Simulation summary

We ran GGA-PBE on tetragonal BaSrHf2O6 (barium strontium hafnium oxide) (space group P4/mmm, #123) ((110) biaxial strain, ε = -0.8%) and found that its calculated electronic band gap is 3.65 eV. When monoclinic NaLi2Bi3S6 (sodium lithium bismuth sulfide) (space group C2/m, #12) ((010) biaxial strain, ε = +3%) is calculated with r²SCAN, the total energy per atom referenced to zero strain is 10.50 meV per atom and the average in-plane stress (σxx + σyy)/2 (tensile > 0) is 2.389 GPa. We ran r²SCAN on PbHfO3 (space group I4/m) and found that its ρ is 8.549 g/cm³, its mean NN distance is 2.012 Å, its unit-cell parameter a is 13.07 Å, its c lattice constant is 3.943 Å and its mean Hf-site bond distance (CN = 4) is 1.995 Å. When orthorhombic ZnSiN2 (space group Pna21) is calculated with GGA-PBE, the electron effective mass m* is 0.33 m_0. When 10H-ZnS (space group P63mc) is calculated with PET-OMat-S (machine-learned potential), the cell volume per atom is 20.2 Å³ per atom. When it is measured, the volume is 19.76 Å³/atom (10-layer polytype, diffraction). We ran RPBE+D3 on B1 silver(I) chloride (shear strain of +3.38% between the [110] and [001] directions) and found that its total energy per atom referenced to zero strain is 0.277 meV per atom and its stress in shear is 0.114 GPa. We ran PBE+D3(BJ) on trigonal InGaTe2 (indium gallium telluride) (space group P-3m1, #164) and found that its cell volume per atom is 32.6 Å³ per atom. When TiNbAlC (space group P-6m2) is calculated with LDA, the cell volume per atom is 13.7 Å³ per atom.